Crystal & Symmetry & Case & experiment & Functional & Remark & Result \\
\hline
CuIn3Sb2Te2 & P-4m2 & -3% [100] uniaxial strain, lateral dimensions fixed & - & HSE06 hybrid DFT & - & theoretical lowest direct band-gap energy E_dir 0.543 eV \\
BaPdSb & P-6m2 & - & - & r2SCAN-L & - & density of states within about 0.2 eV of the Fermi energy 0.694 states/eV per atom; avg. Fermi velocity vF 4.211 10⁵ m/s \\
BaMg2AgIn & I4mm & - & - & DFT-LDA & - & theoretical energy band gap 0.00 eV \\
In2Na2Se3Te & C2 & - & - & HSE06 hybrid DFT & - & theoretical lowest direct band-gap energy E_dir 2.273 eV \\
Ni2B & I4/mcm & +2.4% uniaxial strain along [001], other dimensions held & - & HISS & - & wavenumber of the lowest-lying optical phonon at the Brillouin zone centre (negative if imaginary) 118.0 1/cm \\
AlAs5Ga3In & Imm2 & - & - & DFT (PBEsol) & - & heat of formation -0.30 eV/atom \\
Cs3AgTe & P63/m & -1.5% uniaxial strain along [0001], other dimensions held & - & r2SCAN meta-GGA & without LO-TO splitting & top zone-centre optical mode 157 1/cm \\
GeN3Cl & P21/m & - & - & MACE-MPA-0 (machine-learned potential) & doubtful: it relaxed to a cell whose proportions differ from the given one's by over 8% & wavenumber of the lowest-lying optical phonon at the Brillouin zone centre (negative if imaginary) -61.29 1/cm \\
Fe2Mn2PdPt & P2/m & - & - & HSE06 hybrid DFT & not the ground state & theoretical energy band gap 0.00 eV \\
Br4CaCs2I2Sr & I4/mmm & - & - & HSE06 hybrid DFT & - & theoretical energy band gap 5.11 eV \\
FeGe2PdSr & F222 & - & - & vdW-DF2 & - & magnetic moment 0.40 μB/atom \\
HgMg3Te8Zn4 & P3m1 & - & - & r2SCAN meta-GGA & without LO-TO splitting & top zone-centre optical mode 288 1/cm \\
In4BAs2PSb2 & Cm & - & - & HSE06 hybrid DFT & - & theoretical energy band gap 0.39 eV \\
GeO4Si & P1 & +1% biaxial strain in (100), no Poisson relaxation & - & mTASK & - & theoretical lowest direct band-gap energy E_dir 6.962 eV \\
BaIPb & R-3m & +3% [11-20] uniaxial strain & - & rVV10 & - & average volume per atom 44.3 Å3/atom \\
t-HfO2 & - & under biaxial strain of -3.6% in the (001) plane & - & PET-OMAD-S (machine-learned potential) & - & strain energy 54.65 meV/atom; avg. in-plane stress (+ = tension) -23.59 GPa \\
Ge2Pb3Sn5 & Imm2 & - & - & HSE06 hybrid DFT & - & density of states within about 0.2 eV of the Fermi energy 0.148 states/eV per atom \\
chalcopyrite BCuS2 & - & under biaxial strain of +1.5% in the (100) plane & BCuS2 (I-42d): optical gap = 3.61 eV (at an unstated temperature, by diffuse reflectance, on a powder) & HSE06 hybrid DFT & - & theoretical energy band gap 2.90 eV \\
HRbS & P2_1/m & constrained to the KHS lattice & - & DD-RSH-CAM & - & theoretical energy band gap 6.09 eV \\
Cl3CsPb & R-3c & - & Cl3CsPb (Pm-3m): volume = 35.22 Å³/atom (diffraction) & DFT (PBEsol) & - & average volume per atom 34.5 Å3/atom \\
Na3HgF6 & R3 & at 12 GPa & - & r2SCAN meta-GGA & - & wavenumber of the lowest-lying optical phonon at the Brillouin zone centre (negative if imaginary) 36.17 1/cm \\
S2Se2Sn5Te & R3m & - & - & PET-MAD-S 1.6 (machine-learned potential) & - & polycrystalline shear modulus in the Voigt-Reuss-Hill approximation 16.21 GPa; Young's modulus (Voigt–Reuss–Hill average) 41.03 GPa; single-crystal elastic constant C11 71.44 GPa; single-crystal elastic constant C12 22.82 GPa; single-crystal elastic constant C13 22.98 GPa; single-crystal elastic constant C33 24.44 GPa \\
Ir3Zn & P4/mmm & - & - & DFT (PBEsol) & - & B0 284 GPa \\
GeNZr2 & P6_3/mmc & - & - & HSE06 hybrid DFT & without LO-TO splitting & top zone-centre optical mode 532 1/cm \\